Calculated properties

When unstrained Bi2S1.5Te1.5 (alloy, R-3m) is measured, the band gap is 0.2 eV (ARPES at 10-80 K). Within LDA, ordered Bi2S1.5Te1.5 (space group Cm) (ε_biax = +2.4% in the (100) plane) is found to have a calculated E_g of 0.33 eV.